DFT results

AgInGeS4 in I-4, #82, Hg on the In site, 1/5 substitution | DFT (r2SCAN) | calculated largest energy gap near the Fermi level: 1.930 eV | calculated HOMO-LUMO energy gap ΔEHL: 0.000 eV
MgCd3Se2Te2 in Cmm2, #35, Al on the Cd site (site 1 of 2), 1/12 substitution | DFT (LDA) | calculated largest energy gap near the Fermi level: 0.582 eV | calculated HOMO-LUMO energy gap ΔEHL: 0.000 eV
RbKZnGe in Amm2, #38, Pb on the K site, 1/8 substitution | hybrid DFT (HSE06) (remark: doubtful) | calculated largest energy gap near the Fermi level: 0.216 eV | calculated HOMO-LUMO energy gap ΔEHL: 0.216 eV | M_tot per cell: 1 Bohr magnetons
Hf2SnGeO8 in P2/m, neutral H interstitial, 24-atom cell | hybrid DFT (HSE06) | calculated largest energy gap near the Fermi level: 3.669 eV | calculated HOMO-LUMO energy gap ΔEHL: 0.000 eV
RbTl3I4 in Cmmm, #65, neutral Rb-site vacancy, 32-atom supercell | hybrid DFT (HSE06) | calculated largest energy gap near the Fermi level: 3.051 eV | calculated HOMO-LUMO energy gap ΔEHL: 0.000 eV
stannite Cu2ZnGeS4 in I-42m, #121, P on the Cu site, 1/10 substitution | GW (G0W0@HSE06) | calculated largest energy gap near the Fermi level: 1.731 eV | calculated HOMO-LUMO energy gap ΔEHL: 1.731 eV; vs measured: undoped Cu2ZnGeS4 (stannite, I-42m): band gap = 2.25 eV (300 K, direct)
Ba5SnS6 in C2/m, neutral Ba interstitial, 36-atom cell | SCAN+rVV10 (remark: doubtful) | calculated largest energy gap near the Fermi level: 0.854 eV
Zn4SSe2Te in Amm2, #38, In on the Zn site (next to 2 Se and 2 Te), 1/16 substitution | r2SCAN+D3(BJ)-ATM+SOC | calculated largest energy gap near the Fermi level: 0.945 eV | calculated HOMO-LUMO energy gap ΔEHL: 0.000 eV
CsScCdCl6 in P312, #149, neutral Cd-on-Cl antisite, 27-atom supercell | hybrid DFT (HSE06) | calculated largest energy gap near the Fermi level: 1.995 eV | calculated HOMO-LUMO energy gap ΔEHL: 1.103 eV | M_tot per cell: 1 Bohr magnetons | largest single-site spin moment (m_max): 0.180 Bohr magnetons
CdZn2Se2Te in Cm, #8, S on the Se site (next to 4 Zn), 1/12 substitution | WC | calculated largest energy gap near the Fermi level: 0.713 eV | calculated HOMO-LUMO energy gap ΔEHL: 0.713 eV
BaSi4O9 in P-6c2, #188 | AM05 | calculated largest energy gap near the Fermi level: 4.499 eV | calculated HOMO-LUMO energy gap ΔEHL: 4.499 eV
Ga2AlN3 in P-4m2, #115, As on the N site (site 1 of 3), 1/24 substitution | HISS | calculated largest energy gap near the Fermi level: 2.854 eV | calculated HOMO-LUMO energy gap ΔEHL: 2.854 eV; vs measured: Ga2AlN3 (alloy, P63mc): band gap = 4.09 eV (film, photoluminescence peak)
ordered Ga0.8Al0.2As in I-4m2, #119 | r2SCAN-L | calculated largest energy gap near the Fermi level: 1.014 eV | calculated HOMO-LUMO energy gap ΔEHL: 1.014 eV; vs measured: Ga0.8Al0.2As (alloy, F-43m): band gap = 1.7 eV (film, host layers of quantum well solar cell)
AlGeTe3, neutral Ge vacancy in a sheet, 40-atom cell | DFT (LDA) | calculated largest energy gap near the Fermi level: 0.654 eV | calculated HOMO-LUMO energy gap ΔEHL: 0.000 eV
Mg2GeSiO6 in P21/c, #14, neutral Ge-site vacancy, 40-atom supercell | DD-RSH-CAM (remark: doubtful) | calculated largest energy gap near the Fermi level: 3.803 eV
HfSn2S2Se4 in P3m1, #156, P on the S site (next to 3 Hf), 1/8 substitution | HSE06+D3(BJ) (remark: doubtful: a missing or small moment may come from starting with too little spin, or none) | calculated largest energy gap near the Fermi level: 1.036 eV | M_tot per cell: 0.000 Bohr magnetons | largest single-site spin moment (m_max): 0.000 Bohr magnetons
Sc4C3 in I-43d, #220 | rVV10 | calculated largest energy gap near the Fermi level: 0.338 eV | calculated HOMO-LUMO energy gap ΔEHL: 0.338 eV
Ca3SiO in Imma, #74, Na on the Ca site (11-fold site), 1/18 substitution | DFT (r2SCAN) | calculated largest energy gap near the Fermi level: 0.223 eV | calculated HOMO-LUMO energy gap ΔEHL: 0.000 eV; vs measured: undoped Ca3SiO (Imma): band gap = 0.87 eV (powder, diffuse reflectance)
wurtzite-stannite Cu2HgGeS4, Bi on the Ge site, 1/4 substitution | hybrid DFT (HSE06) | calculated largest energy gap near the Fermi level: 1.043 eV | calculated HOMO-LUMO energy gap ΔEHL: 0.000 eV; vs measured: undoped Cu2HgGeS4 (high-temperature orthorhombic, Pmn21): band gap = 1.6 eV
rhombohedral LaGaO3 in R-3c, #167, Ba on the La site, 1/8 substitution | DFT (PBEsol) | calculated largest energy gap near the Fermi level: 3.602 eV | calculated HOMO-LUMO energy gap ΔEHL: 0.000 eV; vs measured: undoped LaGaO3 (Pnma): band gap = 4.4 eV
SiAs, neutral Si vacancy (site 2 of 3) in a sheet, 36-atom cell | HISS+SOC | calculated largest energy gap near the Fermi level: 1.090 eV | calculated HOMO-LUMO energy gap ΔEHL: 0.895 eV
Mg6CdZnO8 in C2/m, #12, neutral interstitial F atom, 32-atom supercell | HISS | calculated largest energy gap near the Fermi level: 4.618 eV | calculated HOMO-LUMO energy gap ΔEHL: 4.618 eV | M_tot per cell: 1 Bohr magnetons | largest single-site spin moment (m_max): 0.558 Bohr magnetons
Zn2GaNO2 in Cmc21 | hybrid DFT (HSE06) | calculated largest energy gap near the Fermi level: 2.643 eV | calculated HOMO-LUMO energy gap ΔEHL: 2.643 eV
CaGa4O7 in C2/c, #15, Cu on the Ga site (site 2 of 2), 1/8 substitution | hybrid DFT (HSE06) | calculated largest energy gap near the Fermi level: 2.180 eV | calculated HOMO-LUMO energy gap ΔEHL: 2.180 eV | M_tot per cell: 2 Bohr magnetons | largest single-site spin moment (m_max): 1.049 Bohr magnetons
Bi2InSe4Cl in C2/m, #12 | GW (G0W0@r2SCAN) (remark: doubtful: the k-points may have missed a band edge, or a crossing of bands) | calculated largest energy gap near the Fermi level: 1.757 eV | calculated HOMO-LUMO energy gap ΔEHL: 1.757 eV
In5Ga3Te4Se4 in Cm, neutral Se vacancy (site 1 of 4), 48-atom cell | AK13 | calculated largest energy gap near the Fermi level: 0.869 eV | calculated HOMO-LUMO energy gap ΔEHL: 0.869 eV
NaMgSO4F in C2/c, #15, neutral Mg-on-Na antisite, 32-atom supercell | LAK | calculated largest energy gap near the Fermi level: 6.083 eV | calculated HOMO-LUMO energy gap ΔEHL: 0.000 eV
GaAl3B2P6 in C2, #5, C on the P site (next to 2 Al and 2 B), 1/18 substitution | r2SCAN+rVV10 (remark: doubtful: the cell isn't fully relaxed) | calculated largest energy gap near the Fermi level: 0.911 eV | calculated HOMO-LUMO energy gap ΔEHL: 0.000 eV
YTaN2O in Pmc21, #26, neutral Y-site vacancy, 40-atom supercell | hybrid DFT (HSE06) | calculated largest energy gap near the Fermi level: 1.806 eV | calculated HOMO-LUMO energy gap ΔEHL: 1.616 eV | M_tot per cell: 1 Bohr magnetons | largest single-site spin moment (m_max): 0.627 Bohr magnetons; vs measured: undoped YTaN2O (alloy, Pnma): band gap = 2.1 eV (diffuse reflectance)
Ge5Si in P-1, Al substituting for Ge (site 5 of 5), 1 in 20 | hybrid DFT (HSE06) | calculated largest energy gap near the Fermi level: 0.600 eV | calculated HOMO-LUMO energy gap ΔEHL: 0.000 eV
Na3Ca3AlP4 in P63mc | hybrid DFT (HSE06) | calculated largest energy gap near the Fermi level: 1.908 eV | calculated HOMO-LUMO energy gap ΔEHL: 1.908 eV
Ba2Sc2O5 in Pbam, Se substituting for O (site 2 of 3), 1 in 20 | N12-SX | calculated largest energy gap near the Fermi level: 3.545 eV | calculated HOMO-LUMO energy gap ΔEHL: 3.545 eV